Ga2Al2N2PAs (Cm) by MACE-MPA-0 (machine-learned potential) (remark: doubtful: it relaxed to a cell whose proportions differ from the given one's by over 8%) => volume 15.7 Å³/atom
Nb3B4 (Immm), +2% biaxial strain in the (100) plane by PET-OMat-S (machine-learned potential) => energy relative to the unstrained cell 13.20 meV/atom, mean in-plane stress, positive in tension 9.578 GPa
Ni3CoSi4 (R3) by DFT (PBEsol) => density of states within about 0.2 eV of the Fermi level 0.275 states/eV per atom
Co3Pd (P-6m2) by DFT (LDA) (remark: doubtful: it includes the strain energy of another functional's geometry) => formation energy 0.10 eV/atom
VMoCr2N4 (P-6m2), -2.25% biaxial strain in the (0001) plane, other dimensions held by r²SCAN+rVV10 => density of states within about 0.2 eV of the Fermi level 0.430 states/eV per atom, energy relative to the unstrained cell 23.69 meV/atom, mean in-plane stress, positive in tension -20.80 GPa
ordered Si0.5Ge0.25Sn0.25 (Pmm2) by DFT (LDA) => lowest optical phonon at the zone centre (negative if imaginary) 71.68 cm⁻¹
C9H5N (P-1), at 0.5 GPa by PET-OMat-S+D3(BJ) (machine-learned potential) => volume 10.8 Å³/atom [expt.: C9H5N (P-1) at ambient pressure: volume = 11.57 Å³/atom (173 K, diffraction)]
ZrPb2O2Se2 (I4/mmm) by SevenNet-0 (machine-learned potential) => lowest optical phonon at the zone centre (negative if imaginary) -48.53 cm⁻¹
Pt4Sr2Si3 (I-4m2), -3% biaxial strain in the (100) plane, other dimensions held by r²SCAN-L => density of states within about 0.2 eV of the Fermi level 0.576 states/eV per atom
CrRu2Ni9 (P4/mmm) by hybrid DFT (HSE06) => magnetic moment 1.38 μB/atom
CrLi2Cl4 (C2/m) by SevenNet-l3i5 (machine-learned potential) => volume 20.5 Å³/atom [expt.: CrLi2Cl4 (C2/c): volume = 20.39 Å³/atom (diffraction)]
nickel monoaluminide (R-3m) by DFT (PBEsol) => density of states within about 0.2 eV of the Fermi level 0.401 states/eV per atom, mean Fermi velocity 6.219 10⁵ m/s, shear modulus (Hill average) 67.83 GPa, Young's modulus (Hill average) 177.9 GPa, elastic constant C11 242.6 GPa, elastic constant C12 108.0 GPa [expt.: NiAl (Pm-3m): shear modulus = 76 GPa, Young's modulus = 195 GPa (single crystal, scanning acoustic microscopy and depth-sensing indentation)]
Ga2Fe6N (P4/mmm), +2.4% biaxial strain in the (001) plane by DFT (r2SCAN) => calculated band gap 0.00 eV
cubic double perovskite BYNO, +0.8% biaxial strain in the (001) plane by DFT (PBEsol) => energy relative to the unstrained cell 1.747 meV/atom, mean in-plane stress, positive in tension 2.573 GPa
B2 InPd by DFT (r2SCAN) => formation energy -0.57 eV/atom [expt.: formation enthalpy = -122.8 kJ/mol (powder, 320 K, liquid-tin solution calorimetry)]
CdAg2SiSe4 (Pmn21) by hybrid DFT (HSE06) => onset of strong absorption (10 per μm) 3.185 eV, reflectance at 589 nm 22.32 %, refractive index at 589 nm 2.784, extinction coefficient at 589 nm 0.130, refractive index at 193 nm 2.373, extinction coefficient at 193 nm 1.557